Simulation summary

GW (G0W0@PBE) gives rhombohedral LiYPCl (R3m) (biaxial ε_∥ = +2.25%, (0001) plane) a theoretical band gap of 3.04 eV.
PET-OMat-S (machine-learned potential) predicts that orthorhombic ordered Sc0.75In0.25N (Cmmm) (biaxial ε_∥ = -2.4%, (001) plane) has a volume of 11.5 Å³/atom.
r2SCAN+D3(BJ) predicts that trigonal CuI (P3m1) (biaxial ε_∥ = +1%, (0001) plane) has a theoretical smallest direct gap of 2.158 eV. In the lab, unstrained CuI (γ, F-43m) shows a band gap of 3.1 eV (direct).
PET-OMat-S (machine-learned potential) predicts that trigonal GeHfCSn (P3m1) (remark: without LO-TO splitting) has a top optical phonon of 617 cm-1.
DFT-PBE predicts that trigonal MgGeN2 (P3m1) (biaxial ε_∥ = +0.5%, (0001) plane) has an energy relative to the unstrained cell of 0.414 meV/atom and a mean in-plane stress, positive in tension of 1.446 GPa.
PET-OMat-S (machine-learned potential) predicts that hexagonal TaNbMo2Co12 (P-6m2) (biaxial ε_∥ = +1%, (0001) plane) has an energy relative to the unstrained cell of 3.552 meV/atom and a mean in-plane stress, positive in tension of 4.749 GPa.
DFT-PBE gives orthorhombic VNiGe (Pnma) a largest spin moment on one atom of 0.000 μB.
PET-OMat-S (machine-learned potential) gives monoclinic Rb2SrPbBr6 (P2_1/c) (ε_[100] = -1.2%, uniaxial) a volume of 39.8 Å³/atom.
DFT-PBEsol predicts that cubic LaCoO3 (Pm-3m) has a density of states within about 0.2 eV of the Fermi level of 0.907 states/eV per atom and a spin polarisation near the Fermi level of -80.28 %.
SevenNet-l3i5+D3(BJ) (machine-learned potential) gives orthorhombic TiGe3O8 (Immm) an energy of formation of -2.03 eV/atom.
PET-OMat-S (machine-learned potential) gives tetragonal Nb2RuCu (P4/mmm) an energy of formation of -0.01 eV/atom.
PET-OMat-S (machine-learned potential) gives monoclinic Hg2ZnS3 (C2) an energy of formation of -0.30 eV/atom.
DFT-HSE06 gives orthorhombic AlTaO4 (Cmmm) (at 9 gigapascals) a theoretical smallest direct gap of 3.423 eV.
DFT-PBEsol gives monoclinic Pb3CdSe4 (C2/m) (biaxial ε_∥ = +3%, (100) plane) a mean electron mass of 0.20 m_e.
DFT-PBE gives monoclinic LuScSi2O7 (C2) (ε_[100] = -2.25%, uniaxial) an energy relative to the unstrained cell of 4.405 meV/atom and a uniaxial stress, positive in tension of -4.994 GPa.
GFN1-xTB (tight binding) predicts that wurtzite CuCl (ε_[1-100] = -0.8%, uniaxial) has a hole mass (harmonic mean over directions) of 2.644 m_e, an energy relative to the unstrained cell of 0.151 meV/atom and a uniaxial stress, positive in tension of -0.286 GPa. Measurements on unstrained CuCl (F-43m) find a hole mass of 1.8 m_e (from exciton reduced and total masses, exciton spectroscopy).
DFT-PBEsol gives orthorhombic HfSnO2S2 (Cmmm) (at 16 gigapascals) a lattice constant a of 6.585 Å, a lattice constant b of 8.366 Å, a lattice constant c of 3.262 Å, a density of 7.268 g/cm³ and a mean distance to the nearest neighbour of 2.159 Å.
rSCAN gives cubic SrZrO3 (Pm-3m) (at 4.5 gigapascals) a volume of 13.9 Å³/atom. Experimentally, SrZrO3 (Pnma) at ambient pressure has a volume of 13.79 Å³/atom (diffraction).
SevenNet-l3i5 (machine-learned potential) gives orthorhombic GeO2 (Ima2) an energy of formation of -1.60 eV/atom. In experiments on GeO2 (phase not stated), the formation enthalpy is -131.7 kcal/mol, or -1.904 eV/atom (298 K).
WC gives orthorhombic Hf2VCN2 (Imm2) (remark: not the ground state; doubtful) a density of states within about 0.2 eV of the Fermi level of 0.484 states/eV per atom.
DFT-r2SCAN predicts that ZrN (P63/mmc) (+3% biaxial strain in the (0001) plane) (remark: doubtful) has a mean Fermi velocity of 4.581 10⁵ m/s.
DFT-PBE gives InAlSb2 (P-4m2) (-1.5% biaxial strain in the (001) plane) a theoretical band gap of 0.31 eV.
DFT-PBEsol gives cubic Pb2HfTiO6 (Fm-3m) (biaxial ε_∥ = -1.5%, (001) plane) an energy relative to the unstrained cell of 7.315 meV/atom and a mean in-plane stress, positive in tension of -5.953 GPa.
PET-OMAD-S (machine-learned potential) predicts that tetragonal CoNiSi4 (P4/mmm) (ε_[100] = -1.6%, uniaxial) has an energy relative to the unstrained cell of 2.165 meV/atom and a uniaxial stress, positive in tension of -3.395 GPa.